YNb2Ge2 (space group I4/mmm), on the lattice of YV2Ge2 | WC | calculated band gap: 0.0 eV
Li2InScSe3S (space group P1) | GGA-PBEsol | calculated band gap: 2.2 eV
AgPt₂Zn (space group P4/mmm), under 6 GPa | GGA-PBEsol | calculated band gap: 0.0 eV
BaF₆Pb₂ (space group Immm), under 2.5 GPa | r²SCAN | calculated band gap: 4.9 eV
GaPdV₂ (space group P4/mmm) | MS-PBEl | calculated band gap: 0.0 eV
MgPd₂Zr (space group P4/mmm) | HSE | calculated band gap: 0.0 eV
BaO₆PbW (space group P312), under 2 GPa | HISS | calculated band gap: 3.3 eV
Cl₆Rb₂Te (space group I4/m) | DD-RSH-CAM+SOC | calculated band gap: 4.4 eV; vs lab value: Cl6Rb2Te (Fm-3m): optical gap = 2.38 eV (300 K, diffuse reflectance)
In₂STe (space group Pmn2₁), uniaxially strained by +1% along [001] | GGA-PBEsol (remark: doubtful: it relaxed to a cell whose proportions differ from the given one's by over 8%) | calculated band gap: 0.5 eV
Na2PdH6 (space group Fm-3m) | r²SCAN+SOC | calculated band gap: 3.2 eV
CaCo2SiGe (space group I4mm) | HISS | calculated band gap: 0.0 eV
MgZn3Se3Te (space group Amm2), +3% biaxial strain in the (001) plane, other dimensions held | GAM | calculated band gap: 0.9 eV
Ag₂Sn (space group C2/c) | HSE | calculated band gap: 0.0 eV
CdPRb (space group P4/nmm) | Hartree-Fock | calculated band gap: 6.4 eV
CuInAl3GaO8 (space group R3m), -1% biaxial strain in the (0001) plane | r²SCAN | calculated band gap: 0.3 eV
Ag₂CdO₄Si (space group I-42m), constrained to the Ag₂ZnSiO₄ lattice | r²SCAN | calculated band gap: 0.7 eV